Computed values

* Zr2RuB (space group P63/mmc): PET-MAD-S 1.6 (machine-learned potential) formation energy from the elements -0.30 eV per atom
* Hf2TiN3 (space group I4/mmm, no. 139): PET-OMAD-S (machine-learned potential) formation energy from the elements -1.93 eV per atom
* boron phosphide (BP) (space group Fm-3m, no. 225): r²SCAN formation energy from the elements 0.73 eV per atom; vs experimental value: BP (F-43m): formation enthalpy -115 kJ/mol (give or take 0.024, from β-rhombohedral boron and white phosphorus, at 298 K, by fluorine combustion calorimetry)
* Ta2VN3 (space group P-6): GGA-PBEsol formation energy from the elements -1.24 eV per atom
* CdZn2Se3 (space group I-4m2, no. 119): GGA-PBEsol formation energy from the elements -0.62 eV per atom
* HfZrCO (space group P3m1, no. 156): GGA-PBEsol formation energy from the elements -1.81 eV per atom
* InB2P3 (space group I-4m2, no. 119): PET-OMAD-S (machine-learned potential) formation energy from the elements -0.07 eV per atom
* K8TeSe3 (space group Pm-3m): PBEsol+D3(BJ) formation energy from the elements -1.19 eV per atom
* MgZn3Se4 (space group I-42m): PET-MAD-S 1.6 (machine-learned potential) formation energy from the elements -1.01 eV per atom
* RuIrCuAl (space group P4mm, no. 99): r²SCAN formation energy from the elements -0.21 eV per atom
* B20 PtAl: GGA-PBE (remark: doubtful: it includes the strain energy of another functional's geometry) formation energy from the elements -1.04 eV per atom; vs experimental value: formation enthalpy -199.9 kJ/mol (quoted from the de Boer and Pretorius compilations)
* TaNb2CN2 (space group P-6m2, no. 187): GGA-PBE formation energy from the elements -0.88 eV per atom
* NbWGe4 (space group P4/mmm, no. 123): GGA-PBE formation energy from the elements -0.06 eV per atom
* VNb3N4 (space group P-6m2, no. 187): WC (remark: doubtful: it includes the strain energy of another functional's geometry) formation energy from the elements -1.55 eV per atom
* rock-salt lanthanum monotelluride: PBE+D3(BJ) formation energy from the elements -1.60 eV per atom; vs experimental value: formation enthalpy -279.2 kJ/mol, or -1.447 eV/atom (298 K, Knudsen effusion mass spectrometry)
* Mo3Ag (space group Pm-3m, no. 221): GGA-PBEsol formation energy from the elements 0.38 eV per atom